Simulation summary

Cs$_2$LiAlI$_6$ (P4/mmm)
functional: PET-MAD-S 1.6 (machine-learned potential)
VRH shear modulus G: 8.79 GPa
Hill Young's modulus E$_H$: 21.83 GPa
stiffness matrix element C11: 28.06 GPa
stiffness matrix element C12: 11.97 GPa
stiffness matrix element C13: 6.57 GPa
stiffness matrix element C33: 22.52 GPa

GeSi$_5$N$_8$ (Pm), uniaxial strain ∥ [010]: +2%
functional: HSE06@PBE
computed direct gap E$_g$,dir: 5.442 eV

cubic zinc sulfide, -1% equibiaxial strain in (111)
functional: DFT-PBEsol
a: 5.331 Å
mass per unit volume: 4.274 g/cm³
mean nearest-neighbor separation: 2.306 Å
shortest Zn nearest-neighbour distance: 2.306 Å
distance from Zn to its farthest first-shell neighbor: 2.314 Å
out-of-plane strain normal to (111): 0.671 %
experimental value: unstrained ZnS (F-43m): a = 5.41 Å (quoted from Landolt-Börnstein); unstrained ZnS (sphalerite, F-43m): density = 4 g/cm³ (298 K)

Ni$_2$CN (P4/mmm)
functional: DFT-r2SCAN
DOS within ~0.2 eV of E$_F$: 0.743 states/eV per atom
Fermi-surface average of v$_F$: 3.725 10⁵ m/s

Zr$_2$HfGeO$_8$ (Cm), at the lattice parameters of Zr$_2$TiGeO$_8$
functional: DFT-HSE06
computed direct gap E$_g$,dir: 5.893 eV

BaPbTi$_2$O$_6$ (Amm2), P = 9 GPa
functional: DFT-PBEsol
CBM effective mass: 0.62 mₑ

KBa$_4$P$_3$O (I4/mcm)
functional: r2SCAN+D3(BJ)-ATM
stiffness matrix element C33: 71.71 GPa
stiffness matrix element C44: 19.65 GPa
ν (Hill average): 0.252
longitudinal sound speed in the polycrystalline material: 3.785 km/s
transverse elastic wave velocity in the polycrystal: 2.179 km/s
Θ$_D$ (elastic): 234.1 K

In4TeSeS2 (P3m1)
functional: PBE+D3(BJ)
VRH shear modulus G: 15.27 GPa
Hill Young's modulus E$_H$: 38.60 GPa
stiffness matrix element C11: 63.11 GPa
stiffness matrix element C12: 21.08 GPa
stiffness matrix element C13: 13.89 GPa